How well do first-principles methods describe Zr2Si (I4/mcm)?

Volume. Calculations give 19.08 Å³/atom with OFR2, 19.1 Å³/atom with TM, 19.4 Å³/atom with r²SCAN+SOC, 19.63 Å³/atom with CHGNet 0.3.0 (machine-learned potential), 19.42 Å³/atom with GGA-PBE, 18.85 Å³/atom with GGA-PBEsol, 19.4 Å³/atom with r²SCAN, 19.45 Å³/atom with rMS-RPBEl, 18.41 Å³/atom with DFT-LDA, 19.61 Å³/atom with optB88-vdW, 19.35 Å³/atom with MACE-MPA-0 (machine-learned potential), 19.26 Å³/atom with HSE, 19.58 Å³/atom with PET-MAD-S 1.6 (machine-learned potential) and 20.28 Å³/atom with BLYP. Experiment gives 19.39 Å³/atom (diffraction) and 19.29 Å³/atom (diffraction).

Band gap. Calculations give 0.00 eV with DFT-LDA, 0.00 eV with OFR2, 0.00 eV with mBEEF, 0.00 eV with HISS, 0.00 eV with GGA-PBEsol, 0.00 eV with TPSS, 0.00 eV with MS2, 0.00 eV with GGA-PBE, 0.00 eV with r²SCAN, 0.00 eV with HSE, 0.00 eV with LDA (VWN), 0.00 eV with SCAN, 0.00 eV with optB86b-vdW and 0.00 eV with r²SCAN+D3(BJ). Measurements give 0 eV (tetragonal, metallic, no gap).

Resistivity at 300 K. Calculations give 19.51 μΩ cm with GGA-PBEsol, 20.45 μΩ cm with phonons alone in r²SCAN, at 300 K and 20.29 μΩ cm with r²SCAN. Measurements give 49.4 μΩ cm (tetragonal).

Lattice constant c. Calculations give 5.306 Å with GGA-PBE, 5.295 Å with r²SCAN and 5.265 Å with GGA-PBEsol. In the lab it is 5.298 Å (tetragonal), 5.372 Å (diffraction) and 5.294 Å (CuAl2 type (C16), X-ray diffraction).

Melting point. Calculations give 2393 K with PET-MAD corrected by r²SCAN, by thermodynamic integration, by a potential corrected by DFT. In the lab it is 1925 °C, or 2198 K.

Formation energy. Calculations give -0.908 eV/atom with TM, -0.837 eV/atom with r²SCAN+SOC, -0.735 eV/atom with MS0, -0.875 eV/atom with HSE, -0.798 eV/atom with GGA-PBE, -0.866 eV/atom with AM05, -0.847 eV/atom with GGA-PBEsol, -0.773 eV/atom with SevenNet-l3i5 (machine-learned potential), -0.799 eV/atom with optB86b-vdW, -0.841 eV/atom with PET-MAD-S 1.6 (machine-learned potential), -0.87 eV/atom with r²SCAN+D3(BJ), -0.841 eV/atom with DFT-LDA, -0.782 eV/atom with mBEEF and -0.827 eV/atom with r²SCAN. Measurements give -210 kJ/mol, or -0.724 eV/atom (formation enthalpy, 298 K).